In the lab, SrSe (Fm-3m) at ambient pressure shows a volume of 30.23 Å³/atom (diffraction). Within rSCAN, NaCl-type strontium monoselenide (external pressure of 2 GPa) is found to have a volume per atom of 30 Å³ per atom. When Li2AuGa (F-43m) at ambient pressure is measured, the volume is 14.81 Å³/atom (diffraction). Li2AuGa (space group F-43m, cubic) (external pressure of 5 GPa) was studied in MS2, where its volume per atom equals 14 Å³ per atom. YScInN3 (space group Imm2, orthorhombic) ((001) in-plane biaxial strain of -1.6%) was studied in DFT (PBEsol), where its volume per atom equals 12 Å³ per atom. Within DFT (PBE), VRuSi (space group F-43m) is found to have a volume per atom of 16 Å³ per atom. ordered Si0.5Ge0.5 (space group P6_3/mmc, hexagonal) was studied in DFT (LDA), where its volume per atom equals 18 Å³ per atom. Pt2In3 (space group P-3m1, trigonal) was studied in DFT (PBE), where its volume per atom equals 21 Å³ per atom. cadmium metastannate (CdSnO3) (space group C2/m, monoclinic) was studied in SevenNet-l3i5 (machine-learned potential), where its volume per atom equals 14 Å³ per atom. Measurements on Mn (I-43m) find a volume of 12.21 Å³/atom (298 K, diffraction). Within DFT (PBEsol), manganese metal (Mn) (space group P4_132, cubic) is found to have a volume per atom of 11 Å³ per atom. Within SevenNet-0 (machine-learned potential), HgScF4 (space group R-3m, rhombohedral) is found to have a volume per atom of 15 Å³ per atom. Pb3Si5 (space group Amm2, orthorhombic) was studied in DFT (r2SCAN), where its volume per atom equals 27 Å³ per atom. Pd2HgAg (space group C2/m, monoclinic) ((010) in-plane biaxial strain of -2%) was studied in MACE-MPA-0 (machine-learned potential), where its volume per atom equals 17 Å³ per atom. Within DFT (PBEsol), ordered Sc0.75Al0.25N (space group P-6m2, hexagonal) is found to have a volume per atom of 12 Å³ per atom. Experimentally, GaAs (F-43m) at ambient pressure has a volume of 22.59 Å³/atom (diffraction). Within GFN1-xTB (tight binding), gallium(III) arsenide (GaAs) (space group P6_3/mmc, hexagonal) (external pressure of 4 GPa) is found to have a volume per atom of 19 Å³ per atom. Within DFT (PBE), LiPd2FeO4 (space group C2/m) is found to have a volume per atom of 11 Å³ per atom. Experimentally, GeTe (Fm-3m) has a volume of 26.81 Å³/atom (diffraction). Within WC, cubic germanium monotelluride is found to have a volume per atom of 26 Å³ per atom. YGaAl4N6 (space group Cm) (+4.5% biaxial strain in the (100) plane) was studied in MACE-MPA-0 (machine-learned potential), where its volume per atom equals 13 Å³ per atom. Within PET-OMat-S (machine-learned potential), Ga2AlN3 (space group P3m1, trigonal) is found to have a volume per atom of 11 Å³ per atom. Within PBE+D3(BJ), Cu2CdSnO4 (space group P-3m1, trigonal) is found to have a volume per atom of 13 Å³ per atom. Within LAK, ordered Sn0.2Si0.8C (space group R3m, rhombohedral) ((0001) in-plane biaxial strain of -1.5%) is found to have a volume per atom of 11 Å³ per atom. Within PBE+U, Li4V5Cr3O16 (space group Cm, monoclinic) is found to have a volume per atom of 10 Å³ per atom. Experiment gives unstrained TiSi2 (Fddd) a volume of 14.14 Å³/atom (diffraction). Within MACE-MPA-0 (machine-learned potential), C54 TiSi2 (space group Fddd) (-1.5% uniaxial strain along [001]) is found to have a volume per atom of 14 Å³ per atom. Within DFT (PBEsol), In3Al4P3As4 (space group R3m, rhombohedral) (-0.8% [0001] uniaxial strain) is found to have a volume per atom of 24 Å³ per atom. HfPtSe4 (space group P2/m) (+1.6% biaxial strain in the (100) plane) was studied in MACE-MPA-0+D3(BJ) (machine-learned potential), where its volume per atom equals 23 Å³ per atom. Within DFT (PBEsol), Li4CaMgSi2 (space group R3m) (+1% biaxial strain in the (0001) plane) is found to have a volume per atom of 18 Å³ per atom.